DFT results

We ran HSE06 on BaMg2F6 in Fm-3m and found that its cell volume per atom is 14.0 Å³ per atom.

When Tl4WO5 in Cc is calculated with r2SCAN, the cell volume per atom is 23.9 Å³ per atom.

When SbAs3Se6 in P2_1 is calculated with r²SCAN+rVV10, the cell volume per atom is 27.1 Å³ per atom.

When Cs2CrSnCl6 in I4/mmm is calculated with r²SCAN+U, the cell volume per atom is 30.2 Å³ per atom.

We ran r²SCAN+rVV10 on Sc2ClF5 in P2/m and found that its cell volume per atom is 17.9 Å³ per atom.

When NaBiW2O8 in P-1 is calculated with HSE06, the cell volume per atom is 13.6 Å³ per atom.

We ran r²SCANh on RbLi3TiS4 in R3m and found that its cell volume per atom is 25.4 Å³ per atom.

We ran r²SCAN+rVV10 on LiLuTe2 in P-3m1 and found that its cell volume per atom is 27.4 Å³ per atom.

We ran r²SCAN+rVV10 on CsKTa2S6 in P3m1 and found that its cell volume per atom is 26.3 Å³ per atom.

When Na5BaBi2 in I41/amd is calculated with r2SCAN, the cell volume per atom is 30.7 Å³ per atom.

We ran r2SCAN on CaGeF6 in P42/mcm and found that its cell volume per atom is 12.1 Å³ per atom.

We ran HSEsol on KAuCl3 in I4/mmm and found that its cell volume per atom is 28.4 Å³ per atom.

We ran r²SCAN+rVV10 on Mg2P2Se6 in R-3 and found that its cell volume per atom is 23.9 Å³ per atom. Experimentally, it has a volume of 23.91 Å³/atom (diffraction).

When BaThF6 in P-6m2 is calculated with r2SCAN, the cell volume per atom is 15.0 Å³ per atom.

We ran HSEsol on Cu2Si2S5 in C2 and found that its cell volume per atom is 18.4 Å³ per atom.

When Si9Sb in P-3m1 is calculated with r²SCAN+rVV10, the cell volume per atom is 21.6 Å³ per atom.